{"compound": "orthorhombic BaTiMnSb2O", "space_group": "Pmmm, orthorhombic", "method": "DFT (r2SCAN)", "average volume per atom [A^3/atom]": 23.0}
{"compound": "La2InGa3Al4", "space_group": "Amm2", "method": "hybrid DFT (HSE06)", "average volume per atom [A^3/atom]": 21.4}
{"compound": "Ag2SiSTe2", "space_group": "Cmc21", "method": "DFT (LDA)", "average volume per atom [A^3/atom]": 25.4}
{"compound": "monoclinic ordered GeS0.5Te0.5", "space_group": "Cm, monoclinic", "system": "(100) in-plane biaxial strain of +0.5%", "method": "DFT (PBEsol)", "average volume per atom [A^3/atom]": 22.9}
{"compound": "perovskite lanthanum lutetium oxide", "method": "r2SCAN+D3(BJ)-ATM", "average volume per atom [A^3/atom]": 14.5}
{"compound": "CsCl-type CoFe", "experiment": "volume = 11.66 Å³/atom (diffraction)", "method": "MEAM (force field)", "average volume per atom [A^3/atom]": 11.7}
{"compound": "SrBrI", "space_group": "P4/nmm", "method": "PET-MAD-S 1.6 (machine-learned potential)", "average volume per atom [A^3/atom]": 34.8}
{"compound": "trigonal silicon dioxide (SiO2)", "space_group": "P-3m1, trigonal", "experiment": "SiO2 (P3221): volume = 12.57 Å³/atom (diffraction)", "method": "optB88-vdW", "average volume per atom [A^3/atom]": 9.3}
{"compound": "SnCoGe", "space_group": "F-43m", "method": "DFT (PBEsol)", "average volume per atom [A^3/atom]": 16.9}
{"compound": "trigonal Ti6N", "space_group": "P-31m, trigonal", "method": "MS0", "average volume per atom [A^3/atom]": 15.5}
{"compound": "orthorhombic tantalum(V) oxide (Ta2O5)", "space_group": "Cmmm, orthorhombic", "system": "P2/m symmetry prior to optimization", "experiment": "Ta2O5 (Pmmm): volume = 12.73 Å³/atom (diffraction)", "method": "BEEF-vdW", "average volume per atom [A^3/atom]": 14.2}
{"compound": "Zr2HfGa5", "space_group": "I4mm", "method": "PET-OMat-S (machine-learned potential)", "average volume per atom [A^3/atom]": 18.2}